[GGA-PBEsol] Zr3V4Ge4 (space group #139): total magnetic moment per atom = 0.00 μB per atom
[HSE06 hybrid DFT] Na2SiSe3 (space group #9): calculated electronic band gap = 3.27 eV
[HSE06 hybrid DFT] Ag3Bi2Te3I3 (space group #157): calculated electronic band gap = 1.95 eV
[r2SCAN+U] HgVCl3 (space group P63/mmc): enthalpy of formation = -1.09 eV atom⁻¹
[r2SCAN meta-GGA] Ti2BN (space group #63): V/N = 10.1 Å³/atom
[GGA-PBE] VCr4 (space group #87), no spin: enthalpy of formation = -0.05 eV atom⁻¹
[HSE06 hybrid DFT] Lu2I3Cl3 (space group R32): calculated minimum direct band gap = 4.28 eV
[r2SCAN+U+rVV10] titanium(III) oxychloride (space group #59): calculated electronic band gap = 1.39 eV; vs experimental value: band gap = 2.0 eV (orthorhombic FeOCl type, optical spectroscopy)
[r2SCAN+U+rVV10] SrMn2O4 (space group #166): density = 4.66 g/cm^3, energy relative to the most stable decomposition products = 122 meV/atom
[r2SCAN+rVV10] Sb3O4Cl (space group P2/c): compression modulus = 43 GPa
[r2SCAN meta-GGA] barium zinc pyrophosphate (space group #5): calculated minimum direct band gap = 5.56 eV
[r2SCAN meta-GGA] KNaPdTe2 (space group #44): enthalpy of formation = -0.86 eV atom⁻¹
[r2SCAN+U] NiTi(BO3)2 (space group R-3): density = 4.15 g/cm^3, energy relative to the most stable decomposition products = -8 meV/atom
[GGA-PBE] EuMg2Sb2 (space group #164): density = 4.97 g/cm^3, E_coh per atom = 2.81 eV atom⁻¹, DOS at E_F = 0.16 per eV per atom
[r2SCAN meta-GGA] SrPbTi2O6 (space group #160): density = 6.60 g/cm^3, E_coh per atom = 6.09 eV atom⁻¹
[r2SCAN meta-GGA] Co2Ir7Al10 (space group R-3m): enthalpy of formation = -0.87 eV atom⁻¹